Calculated properties

When LaBiSc2O6 (space group P-3m1) is calculated with SevenNet-0 (machine-learned potential) (remark: without LO-TO splitting), the highest-frequency Γ mode without LO–TO splitting is 680 cm⁻¹.
We ran r2SCAN meta-GGA on B2 VRu (remark: without LO-TO splitting) and found that its highest-frequency Γ mode without LO–TO splitting is 69 cm⁻¹.
We ran DFT (PBE) on galena (PbS) (remark: without LO-TO splitting) and found that its highest-frequency Γ mode without LO–TO splitting is 58 cm⁻¹. In the lab, it shows a highest zone-centre phonon of 65.04 cm⁻¹ (300 K, zone-centre TO phonon).
When AlB2P2Sb (space group P3m1) (at 10 GPa) is calculated with PET-OMat-S+D3(BJ) (machine-learned potential) (remark: without LO-TO splitting), the highest-frequency Γ mode without LO–TO splitting is 802 cm⁻¹.
We ran PET-OMat-S (machine-learned potential) on YPt4B (space group P6/mmm) (remark: without LO-TO splitting) and found that its highest-frequency Γ mode without LO–TO splitting is 627 cm⁻¹.
We ran MACE-MPA-0 (machine-learned potential) on ordered Si0.5Ge0.5 (space group Pmna) (+3% shear strain between [100] and [010]) (remark: without LO-TO splitting) and found that its highest-frequency Γ mode without LO–TO splitting is 419 cm⁻¹. When Si0.5Ge0.5 (diamond-type random alloy, Fd-3m) is measured, the highest zone-centre phonon is 490 cm⁻¹ (film, 300 K, Raman scattering).
When SiC (space group P6_3/mmc) is calculated with CHGNet 0.3.0 (machine-learned potential) (remark: without LO-TO splitting), the highest-frequency Γ mode without LO–TO splitting is 632 cm⁻¹. In the lab, SiC (3-layer polytype, F-43m) shows a highest zone-centre phonon of 795 cm⁻¹ (Raman).
When Ba2SnTiO6 (space group Fm-3m) (at 3 GPa) is calculated with DFT (PBEsol) (remark: doubtful; without LO-TO splitting), the highest-frequency Γ mode without LO–TO splitting is 763 cm⁻¹.
We ran PET-MAD-S 1.6 (machine-learned potential) on ordered PbCl0.4Br1.6 (space group P4/n) (on the lattice of Ba5Cl2Br8) (remark: without LO-TO splitting) and found that its highest-frequency Γ mode without LO–TO splitting is 151 cm⁻¹.
When InGaAlSb3 (space group P3m1) is calculated with DFT (PBE) (remark: without LO-TO splitting), the highest-frequency Γ mode without LO–TO splitting is 302 cm⁻¹.
When In3GaAl2Sb6 (space group P-4m2) (+1% biaxial strain in the (001) plane) is calculated with DFT (PBEsol) (remark: without LO-TO splitting), the highest-frequency Γ mode without LO–TO splitting is 308 cm⁻¹.
We ran MACE-MPA-0 (machine-learned potential) on ScNbO4 (space group P-4m2) (remark: without LO-TO splitting) and found that its highest-frequency Γ mode without LO–TO splitting is 613 cm⁻¹.